With PBE, we obtain for Ga₄SnO₈ (C2/m) (+3% equibiaxial strain in (100)) a calculated band gap of 1.52 eV.
Calculations on Zn₂ZrTiO₆ (C2/m) (-2% equibiaxial strain in (001)) with PBE yield a calculated band gap of 2.23 eV.
With GW (G₀W₀@PBE), we obtain for calcium hydride (CaH₂) (P4₂/mnm) (at 16 GPa) a calculated band gap of 3.49 eV.
With rev-vdW-DF2, we obtain for TaMo3S8 (Imm2) (+4.5% biaxial strain in the (010) plane, other dimensions held) a calculated band gap of 0.00 eV.
With SCAN, we obtain for HfZrGe₄Si₂O₁₆ (C2/m) (-2.25% equibiaxial strain in (001)) a calculated band gap of 2.46 eV.
With PBE0@PBE, we obtain for SnGeN2 (Ima2) (-1.5% biaxial strain in the (001) plane) a calculated band gap of 1.78 eV.
With HSE06@PBE, we obtain for a 2D form of BiSbS₃ (at the lattice parameters of BiSbSe₃) a calculated band gap of 1.13 eV.
With HSEsol, we obtain for InGaAsSb (P3m1) ([0001]–[11̄00] shear strain: +3%) a calculated band gap of 0.34 eV.
With PBE, we obtain for Nb₂CoAlS₂ (Pm) (uniaxial strain ε = -0.5% along [100]) a calculated band gap of 0.00 eV.
With HSE06@PBE, we obtain for Mg3Hg3Se5S (Cm) (+1.5% biaxial strain in the (001) plane, other dimensions held) a calculated band gap of 1.04 eV.
With B3LYP, we obtain for ScAlN2 (C2/m) (+1.6% biaxial strain in the (010) plane) a calculated band gap of 2.39 eV.
Calculations on Mo2S3Te (P-3m1) (P3m1 order with 5% unlike pairs) with PBE (remark: doubtful: the gap is so narrow that the bands may be crossed or inverted) yield a calculated band gap of 0.11 eV.
When Si0.5Ge0.5 (alloy, amorphous) is measured, the optical gap is 1.43 eV (film, hydrogenated a-Si,Ge:H, about 50 at.% Ge, magnetron sputtered, Tauc plot). With HSE06, we obtain for SiGe (P3m1) a calculated band gap of 0.85 eV.
Calculations on CdZnSn₂O₆ (R3) with PBEsol yield a calculated band gap of 1.24 eV.
With PBE, we obtain for PdAg₃ (Cmmm) a calculated band gap of 0.00 eV.
With PBE+D3(BJ), we obtain for Ge4S5Se3 (P3m1) (+3.6% shear strain between [1-100] and [0001]) a calculated band gap of 0.00 eV.
With HSE06@PBE, we obtain for SnSi4Ge5 (I-4) (-1% uniaxial strain along [100]) a calculated band gap of 0.93 eV.
Calculations on Na₂Mg₂CS (P4mm) (+1.5% equibiaxial strain in (001)) with PBEsol yield a calculated band gap of 0.55 eV.
With PBEsol, we obtain for TaNiGa2 (I4/mmm) (on the lattice of TaNiAl2) a calculated band gap of 0.00 eV.
Experimentally, InSe (P63/mmc) has a band gap of 1.34 eV (as the energy of the lowest free exciton, at 17 K, by optical absorption, on a single crystal). Calculations on β-InSe (P63/mmc) with LDA yield a calculated band gap of 0.16 eV.
Calculations on Ga₄Al₄N₇As (Pm) (uniaxial strain ε = +1.6% along [100]) with PBE yield a calculated band gap of 0.00 eV.
In the lab, MgGeN2 (Pna21) shows a band gap of 4.28 eV (film, optical transmittance). Calculations on magnesium germanium nitride (MgGeN₂) (P6̄m2) with HSE06+D3(BJ) yield a calculated band gap of 0.00 eV.
With r2SCAN+rVV10, we obtain for Ca₂Pb₃Sn₃ (P4̄m2) (+1.5% equibiaxial strain in (001)) a calculated band gap of 0.00 eV.
With HSE06@PBE, we obtain for Ta₃NbN₄O₄ (Cm) (under biaxial strain of +3% in the (001) plane, other dimensions fixed) a calculated band gap of 3.17 eV.